Computed values

GGA-PBE predicts that cadmium(II) sulfide in P6_3mc (+1% biaxial strain parallel to (10-10), zero out-of-plane strain) has an effective mass of electrons of 0.12 m0. Experiment gives unstrained CdS (wurtzite, P63mc) an electron mass of 0.21 m_e (300 K).
r2SCAN meta-GGA predicts that ZrTiSi4 in Amm2 (+2.4% biaxial strain parallel to (001), zero out-of-plane strain) has a density of states N(E) averaged over approximately E_F ± 0.2 eV of 0.232 states/eV per atom.
HSE06 hybrid DFT gives a sheet of H2FeO2 (-0.5% biaxial strain in its plane) a CBM depth below vacuum of 1.1 eV.
WC predicts that PbAs2O6 in P-31m (in the HgAs2O6 lattice) has a calculated band gap of 1.7 eV.
SevenNet-0 (machine-learned potential) gives BaAlGaO3Br2 in P-62c a ΔE_f of -2.1 eV atom⁻¹.
GGA-PBEsol gives IrPt2NiSi4 in Pm (biaxial ε_∥ = -4.5%, (001) plane) a unit-cell edge length a of 5.139 Å, a b lattice parameter of 3.348 Å, a c of 6.200 Å, a calculated density of 11.73 g/cm³, an average nearest-neighbor distance of 2.354 Å and a d_min(Ni–first shell) of 2.335 Å.
PBE+D3(BJ) gives Mo2VSnS8 in P-6m2 a density of states N(E) averaged over approximately E_F ± 0.4 eV of 0.205 states/eV per atom, a spin polarization ratio near the Fermi energy of -23.07 % and a largest atomic spin magnetic moment of 0.662 Bohr magnetons.
MACE-MPA-0 (machine-learned potential) predicts that TaMoN in P4/nmm has a V/N of 12 A^3/atom. In experiments on TaMoN (P4/nmm), the volume is 12.34 Å³/atom (diffraction).
MACE-MPA-0 (machine-learned potential) gives SrIn2P2 in P6_3/mmc a V/N of 27 A^3/atom. Experiment gives it a volume of 25.86 Å³/atom (90 K, diffraction).
MACE-MPA-0 (machine-learned potential) gives Co3Pt3Cu2 in R3m a G_H of 80.51 GPa, an isotropic Young's modulus in the Voigt–Reuss–Hill (VRH) scheme of 213.0 GPa, a second-order elastic constant C11 of 356.3 GPa, a second-order elastic constant C12 of 154.6 GPa, a second-order elastic constant C13 of 122.5 GPa and a second-order elastic constant C33 of 302.2 GPa.
SCAN gives Sr2TiFeO6 in Fm-3m (ε = +3% along [110], all other strain components zero) (remark: doubtful: the run may have ended in a false, metastable or unconverged electronic or spin state) a density of states N(E) averaged over approximately E_F ± 0.2 eV of 0.323 states/eV per atom, a spin polarization ratio near the Fermi energy of -14.84 % and a largest atomic spin magnetic moment of 2.413 Bohr magnetons.
GGA-PBEsol gives AgAlO2 in P63/mmc (+1.5% biaxial strain in the (0001) plane, other dimensions held) an ε_s of 11.